Computed values

| Crystal | Symmetry | System | Theory | ΔE_f [eV per atom] | lab value |
|---|---|---|---|---|---|
| triclinic Ca3NiSr | #2 | - | r2SCAN+rVV10 | 0.00 | - |
| cubic AsMg32Si15 | #229 | - | r2SCANh | -0.23 | - |
| monoclinic AsMgPSi | #9 | - | HSE | -0.45 | - |
| monoclinic CN3Zr4 | #12 | - | r²SCAN | -1.74 | - |
| cubic Al3NZr3 | #227 | - | r²SCAN | -0.94 | - |
| monoclinic Ba3O13V4 | #15 | - | r2SCAN+U | -2.85 | - |
| trigonal KLiMgTe2 | #156 | - | r²SCAN | -1.22 | - |
| trigonal hafnium(IV) selenide | #164 | - | HSE06+D3 | -1.53 | - |
| tetragonal Nb2Ta2Ti | #139 | - | GGA-PBEsol | 0.04 | - |
| orthorhombic GaNb3O9 | #26 | - | r2SCANh | -2.66 | - |
| CuSnPSe | R3m | - | r2SCAN+rVV10 | -0.23 | - |
| monoclinic Fe5Li4O12Ti2 | #4 | - | r2SCAN+U | -2.20 | - |
| tetragonal CCeMo2Si2 | #123 | - | GGA-PBEsol | -0.55 | - |
| BiMoO4 | P-1 | - | r²SCAN | -1.77 | - |
| LaMg4Ir | P3221 | - | r²SCAN | -0.30 | - |
| GeSiS3 | P21/c | - | r²SCAN | -0.55 | - |
| La2Pt4In3 | Cmce | - | r²SCAN | -0.95 | - |
| Zn5Al4 | I4/mmm | - | r²SCAN | 0.04 | - |
| Sc3AsTe2 | R-3m | - | GGA-PBEsol | -1.35 | - |
| triclinic Cl24Rh7Se36W | #1 | - | r2SCAN+rVV10 | -0.47 | - |
| monoclinic AsBi3Pt2 | #6 | treated as non-magnetic | r²SCAN | -0.28 | - |
| Sc5S2 | C2/c | - | r2SCAN+rVV10 | -1.14 | - |
| triclinic Bi8CaLu7O32 | #1 | - | B3LYP | -1.97 | - |
| DyMg2Cu9 | P63/mmc | - | r²SCAN | -0.18 | - |
| orthorhombic Ag2GeKNaS4 | #22 | - | r2SCAN+rVV10 | -0.73 | - |
| antifluorite rubidium(I) oxide | #225 | - | HSE | -0.85 | formation enthalpy = -330 kJ/mol (antifluorite, 298 K) |
| monoclinic ordered AuInTe0.5Se1.5 | #5 | - | r2SCAN+rVV10 | -0.34 | - |
| hexagonal Mn2Nb | #194 | treated as non-magnetic | r²SCAN | 0.15 | Mn2Nb (C14 Laves, MgZn2-type, P63/mmc): formation enthalpy = -45.04 kJ/mol (298 K, drop isoperibolic calorimetry in Ni bath) |
| cubic niobium monoarsenide | #225 | treated as non-magnetic | r²SCAN | -0.34 | - |
| CaBi | P63/mmc | - | r²SCAN | -0.94 | - |
| monoclinic Se5SiY5 | #12 | - | r2SCAN+rVV10 | -1.98 | - |
| Bi2WO6 | Aea2 | - | r2SCAN+rVV10 | -1.90 | Bi2WO6 (Pca21): formation enthalpy = -1441 kJ/mol, or -1.659 eV/atom (oxide-melt solution calorimetry) |